Nb₈As₃P₅ [Cm] (biaxially strained by +1% in the (001) plane) was studied in PBEsol (remark: doubtful: the average over energy may be far from the value at the Fermi level itself, and can even change the other way), where its density of states within about 0.4 eV of the Fermi level equals 0.279 states/eV per atom.

Within r2SCAN, TiZrO₄ [Cmmm] (remark: doubtful: it includes the strain energy of another functional's geometry) is found to have an energy of formation of -3.50 eV/atom. When TiZrO4 (alloy, Pbcn) is measured, the formation enthalpy is -2024 kJ/mol (298.15 K, oxide-melt solution calorimetry).

Mn₂NiO₃ [P-3m1] was studied in PET-OMat-S (machine-learned potential), where its shear modulus (Hill average) equals 74.92 GPa, its Young's modulus (Hill average) equals 193.7 GPa, its elastic constant C11 equals 263.1 GPa, its elastic constant C12 equals 108.8 GPa, its elastic constant C13 equals 98.44 GPa and its elastic constant C33 equals 261.9 GPa.

Within LDA, ZnGeN₂ [R3m] is found to have a bulk modulus of 178 GPa.

MoSeTe [P-6m2] (biaxially strained by +0.5% in the (0001) plane) was studied in HSE06, where its calculated smallest direct gap equals 0.996 eV.

rhombohedral V₂O₃ (ferromagnetic (10-10) sheets with alternating magnetization) was studied in WC, where its net moment equals 0.00 μB/atom.

Within PBE, CsCl-type MnV is found to have an elastic constant C44 of 90.92 GPa, a Poisson's ratio (Hill average) of 0.286, a longitudinal speed of sound in a polycrystal of 7.388 km/s, a transverse speed of sound in a polycrystal of 4.047 km/s and an elastic Debye temperature of 589.5 K.

Within LDA, WMo₃S₈ [Pmm2] (biaxially strained by +1% in the (010) plane) is found to have a hole mass (harmonic mean over directions) of 0.709 m_e.

Au₅Cu₃Sn₈ [P2/m] (uniaxially strained by +2% along [001], zero transverse strain) was studied in PBEsol, where its density of states within about 0.4 eV of the Fermi level equals 0.358 states/eV per atom, its energy relative to the unstrained cell equals 4.048 meV/atom and its uniaxial stress, positive in tension equals 3.172 GPa.

CoCuAl₄ [P4/mmm] was studied in MACE-MPA-0 (machine-learned potential), where its volume equals 15.5 Å³/atom.

Within PET-OMat-S+D3(BJ) (machine-learned potential), SnGe3O8 [Immm] (-0.8% uniaxial strain along [010]) is found to have an energy relative to the unstrained cell of 0.733 meV/atom and a uniaxial stress, positive in tension of -2.889 GPa.

Within GW (G0W0 from PBE), LiI [I4/mmm] is found to have a calculated band gap of 5.84 eV. Experiment gives LiI (NaCl structure, Fm-3m) a band gap of 6.1 eV.

InGa₃Te₄ [P3m1] was studied in HSE06@PBE, where its calculated band gap equals 0.69 eV.

Within MACE-MPA-0 (machine-learned potential), V₂H [I4₁/amd] (biaxially strained by -1% in the (001) plane) is found to have an energy relative to the unstrained cell of 1.667 meV/atom and a mean in-plane stress, positive in tension of -2.759 GPa.

Within WC, low quartz (SiO₂) (+1.5% strain applied along the [1-100] axis) is found to have a calculated band gap of 5.78 eV. In the lab, unstrained SiO2 (α-quartz, P3121) shows a band gap of 8.9 eV.

Pb₂P₂O₇ [P2₁/c] (+4.5% biaxial strain in (001), no Poisson relaxation) was studied in HSE06@PBE, where its calculated smallest direct gap equals 5.314 eV.

Within PBE, RuFe₂Pd [P4/mmm] (biaxially strained by -0.8% in the (001) plane) (remark: doubtful) is found to have a lattice constant a of 3.025 Å, a lattice constant c of 5.924 Å, a density of 9.780 g/cm³, a mean distance to the nearest neighbour of 2.586 Å, a shortest distance from Fe to its first shell of neighbours of 2.571 Å and a longest distance from Fe to its first shell of neighbours of 3.071 Å.

Ag₂I₃ [R-3c] was studied in r2SCAN (remark: doubtful: it includes the strain energy of another functional's geometry), where its energy of formation equals -0.33 eV/atom.

zinc-blende InSb [F-43m] was studied in LAK (remark: without LO-TO splitting), where its top optical phonon equals 170 cm-1. Measurements on it find a highest zone-centre phonon of 180 cm⁻¹ (zinc blende, Raman spectroscopy).

W₃TaSi₈ [Immm] was studied in PBEsol, where its calculated band gap equals 0.00 eV.

Within PBE, a sheet of CoSb₂Te₄ (under an in-plane biaxial strain of +1.5%) is found to have a net moment of 0.15 μB/atom.

Within HSE06, ScIn₃C₃ [P6₃/mmc] is found to have a calculated band gap of 1.00 eV.

MgB₁₂C₂ [R-3m] was studied in PBEsol, where its density equals 2.566 g/cm³, its mean distance to the nearest neighbour equals 1.672 Å and its lattice constant a equals 5.581 Å.

Within PBEsol, Cd₂MnZnTe₄ [Cm] is found to have a volume of 31.5 Å³/atom.

TiTaCu₆ [Pmm2] was studied in PBEsol, where its energy of formation equals -0.01 eV/atom.

Mg₂NiNb₂O₈ [C2/c] was studied in PBE+U, where its energy of formation equals -2.81 eV/atom.

Within SevenNet-0 (machine-learned potential), CrTiC₂ [R-3m] is found to have a lowest optical phonon at the zone centre (negative if imaginary) of 65.67 cm⁻¹.

AgNbS₃ [R-3] (ordered R3 structure with 38% unlike-atom pairs) was studied in PBEsol, where its volume equals 19.6 Å³/atom.

Al₃InP₄ [P-43m] (biaxially strained by +1% in the (001) plane) was studied in GW (G0W0 from PBE), where its calculated band gap equals 2.18 eV.

Within SevenNet-0 (machine-learned potential), CaAgGaSb₂ [P3m1] (biaxially strained by +0.5% in the (10-10) plane) is found to have a volume of 27.9 Å³/atom.

Within PBE+U, MnGeO₃ ilmenite (biaxially strained by +2.4% in the (0001) plane) is found to have a largest spin moment on one atom of 4.507 μB. Measurements on MnGeO3 (R-3) find an ordered moment of 4.6 μB (for Mn, at 4.2 K, by neutron diffraction, on a powder).

MgCdZnO₃ [P3m1] was studied in SevenNet-l3i5 (machine-learned potential), where its energy of formation equals -1.65 eV/atom.